Q: What does PBEsol give for CsNa2Sb (space group R-3m, #166)?
A: The density is 3.347 g/cm³, the average nearest-neighbor distance is 3.280 Å, the unit-cell edge length a is 5.332 Å, the unit cell dimension c is 18.17 Å and the average Sb-site bond length (6 nearest neighbors) is 3.147 Å.

Q: What does PBEsol give for Cd2InSn (space group P21/m)?
A: The density is 7.924 g/cm³, the average nearest-neighbor distance is 2.961 Å, the unit-cell edge length a is 6.028 Å, the unit cell dimension b is 5.380 Å, the unit cell dimension c is 6.063 Å and the conventional-cell β is 102.3 deg.

Task: estimate the MACE-MPA-0 (machine-learned potential) result for In2Al5As6P (space group R3m, #160).
Answer: bulk modulus B0 73 GPa

Task: estimate the r²SCAN+D3(BJ) result for TaW3SSe7 (space group P3m1).
Answer: unit-cell edge length a 3.320 Å, unit cell dimension c 25.85 Å, density 8.864 g/cm³, average nearest-neighbor distance 2.525 Å, shortest Ta nearest-neighbour distance 2.564 Å and distance from Ta to its farthest first-shell neighbor 2.565 Å

Task: estimate the HSE06+D3(BJ) result for Sn2Ta2S5Se3 (space group P3m1, #156) (pressurized to 3 GPa).
Answer: calculated bandgap energy 0.00 eV

Task: estimate the PBEsol result for LaZn4Ga2 (space group Cmmm, #65) (pressurized to 10 GPa).
Answer: electronic density of states near the Fermi level (within about 0.2 eV) 0.276 states/eV per atom

Q: What does LDA give for C3Si (space group Pmma) (+1.5% biaxial strain in the (001) plane)?
A: The strain-induced change in total energy is 6.928 meV/atom and the direction-averaged in-plane stress σip (positive for tension) is 9.088 GPa.

Task: estimate the PBEsol+DMFT result for VFeCoGa (space group F-43m, #216) (uniaxially strained by +0.8% along [001]).
Answer: calculated bandgap energy 0.00 eV

When MgSiN2 (wurtzite-type superstructure, orthorhombic, Pna21) at ambient pressure is measured, the band gap is 5.6 eV (powder, X-ray absorption and emission spectroscopy).
Task: estimate the HSE06 result for orthorhombic magnesium silicon nitride (pressurized to 6 GPa).
Answer: calculated bandgap energy 5.89 eV

Q: What does MACE-MPA-0 (machine-learned potential) give for Cd2SiTe4 (space group I-42m, #121)?
A: The arithmetic mean of the Voigt and Reuss shear moduli is 9.99 GPa, the E_Hill is 25.63 GPa, the C11 is 30.13 GPa, the C12 is 10.03 GPa, the C13 is 17.56 GPa and the C33 is 27.32 GPa.

Task: estimate the r²SCAN+SOC result for WAlO4 (space group Cmmm, #65) (uniaxially strained by +0.75% along [010]).
Answer: electronic density of states near the Fermi level (within about 0.2 eV) 0.170 states/eV per atom

Q: What does r²SCANh give for SnPt2S4Se2 (space group P3m1, #156)?
A: The calculated bandgap energy is 1.36 eV.